Simulation summary

cubic Ir7Ag (Fm-3m) was studied in r²SCAN+rVV10, where its formation energy equals 0.24 eV per atom.
monoclinic Mn3Mg3Se2Te4 (Cm) was studied in r2SCAN meta-GGA (remark: doubtful: it includes the strain energy of another functional's geometry), where its formation energy equals -0.91 eV per atom.
triclinic HfPtS4 (P1) (under 1.5 GPa pressure) was studied in r²SCAN+D3(BJ) (remark: doubtful), where its hole mass (harmonic mean over directions) equals 0.969 m_e.
TiCoCu (I4mm) (+2.4% biaxial strain in the (001) plane) was studied in MACE-MPA-0 (machine-learned potential), where its energy relative to the unstrained cell equals 13.22 meV/atom and its mean in-plane stress, positive in tension equals 6.648 GPa.
trigonal BAl5N5Sb (P3m1) was studied in r²SCAN+rVV10, where its density of states within about 0.4 eV of the Fermi level equals 0.109 states/eV per atom.
Within optB88-vdW, hexagonal W3Se4 (P63/m) (lattice fixed to that of Nb3Se4) (remark: doubtful: the average over energy may be far from the value at the Fermi level itself, and can even change the other way) is found to have a density of states within about 0.4 eV of the Fermi level of 0.675 states/eV per atom.
tetragonal Cr2Ru3Sn (P4/mmm) (lattice fixed to that of Cr2Ru3Al) was studied in r2SCAN meta-GGA, where its density of states within about 0.2 eV of the Fermi level equals 0.916 states/eV per atom, its spin polarisation near the Fermi level equals 90.83 % and its largest spin moment on one atom equals 2.098 μB.
Within HSE06 hybrid DFT, tetragonal Co4AgAl5 (P4/mmm) (remark: doubtful) is found to have a volume of 12.6 Å³ per atom.
orthorhombic ordered In0.5Ga0.5N (Pmc21) was studied in DFT-LDA, where its mean electron effective mass equals 0.08 electron masses.
tetragonal Cr2Rh5Pt (I4/mmm) was studied in PBEsol+DMFT, where its largest lasting moment of a d shell in the paramagnet equals 1.916 μB, its largest instantaneous moment of a d shell equals 2.755 μB and its mass enhancement of the quasiparticles equals 2.777.
monoclinic Cd6S2SeTe3 (Cm) (under biaxial strain of +2% in the (001) plane) was studied in HSE06 hybrid DFT, where its theoretical smallest direct gap equals 1.260 eV.
NaAgZnSnS4 (I-4) (+2% biaxial strain in the (100) plane) was studied in HSE06 hybrid DFT, where its theoretical band gap equals 2.03 eV.
trigonal CaGe2S3 (P-3m1) was studied in OFR2, where its formation energy equals -0.86 eV per atom.
monoclinic C2H6Hg2O6S2 (C2/c) was studied in rVV10, where its theoretical smallest direct gap equals 2.701 eV.
Within DFT (PBEsol), tetragonal RuPt2Ni2Ga5 (P4mm) (under 2 GPa pressure) is found to have a density of states within about 0.2 eV of the Fermi level of 0.420 states/eV per atom.
Within DFT (PBEsol), hexagonal MnWC2 (P63/mmc) is found to have an elastic constant C33 of 871.1 GPa, an elastic constant C44 of 299.8 GPa, a Poisson's ratio (Hill average) of 0.205, a longitudinal speed of sound in a polycrystal of 7.950 km/s, a transverse speed of sound in a polycrystal of 4.845 km/s and an elastic Debye temperature of 761.6 K.
tetragonal Co4LiIn3 (P4/mmm) was studied in DFT (PBEsol) (remark: without LO-TO splitting), where its highest zone-center phonon frequency equals 494 cm⁻¹.
ZnSnGeO5 (C2/c) was studied in r2SCAN meta-GGA, where its formation energy equals -1.79 eV per atom.
monoclinic PdGeSe4 (P2/m) was studied in r²SCAN+D3(BJ), where its volume equals 22.4 Å³ per atom.
trigonal Li7Ag2 (P-31m) was studied in DFT (PBEsol), where its bulk modulus equals 26 GPa.
Within DFT (PBEsol), monoclinic ordered Rh5Sn0.5Ge2.5 (Pm) (under biaxial strain of +3% in the (001) plane) is found to have a density of states within about 0.4 eV of the Fermi level of 0.558 states/eV per atom, an energy relative to the unstrained cell of 19.85 meV/atom and a mean in-plane stress, positive in tension of 6.917 GPa.
Within TM, Ge3Si4C3 (R3m) (at 6 GPa) is found to have a density of states within about 0.2 eV of the Fermi level of 0.162 states/eV per atom.
Within PET-OMAD-S (machine-learned potential), trigonal TaSn2PtSe8 (P3m1) (remark: doubtful: it includes the strain energy of another functional's geometry) is found to have a formation energy of -0.44 eV per atom.
monoclinic ordered PbS0.5Te0.5 (Cm) was studied in DFT (PBEsol), where its volume equals 29.1 Å³ per atom.
Within DFT (PBEsol), tetragonal NbCrN (P4/nmm) (+1% [110] uniaxial strain) is found to have a volume of 11.0 Å³ per atom. When unstrained NbCrN (P4/nmm) is measured, the volume is 11.36 Å³/atom (diffraction).
cubic NbMo4Co (F-43m) was studied in r2SCAN meta-GGA (remark: not the ground state), where its density of states within about 0.2 eV of the Fermi level equals 0.769 states/eV per atom, its spin polarisation near the Fermi level equals -30.93 % and its largest spin moment on one atom equals 2.258 μB.
trigonal Na2IrF6 (P-31m) (under 5 GPa pressure) was studied in r2SCAN meta-GGA, where its lattice constant a equals 5.297 Å, its lattice constant c equals 4.508 Å, its density equals 5.339 g/cm³, its mean distance to the nearest neighbour equals 1.993 Å, its shortest distance from Ir to its first shell of neighbours equals 1.936 Å and its longest distance from Ir to its first shell of neighbours equals 1.936 Å.
Within DFT (PBEsol), monoclinic MnFeCo3PtNi2 (P2/m) (under biaxial strain of +3.6% in the (001) plane) is found to have a longest distance from Fe to its first shell of neighbours of 2.623 Å and a strain normal to the (001) plane of -2.094 %.
Within SevenNet-l3i5 (machine-learned potential), Zn3SnSi2O8 (C2/m) is found to have a lowest optical phonon at the zone centre (negative if imaginary) of -66.67 cm⁻¹.
Within rev-vdW-DF2, Sn5S2Se8 (C2/m) is found to have a theoretical smallest direct gap of 0.655 eV.
Within DFT (PBEsol), chalcopyrite MgSiN2 is found to have a mean electron effective mass of 0.42 electron masses.
tetragonal CrNbF6 (P4/mmm) (magnetic ordering: ferromagnetic) was studied in DFT (PBEsol), where its theoretical band gap equals 0.00 eV.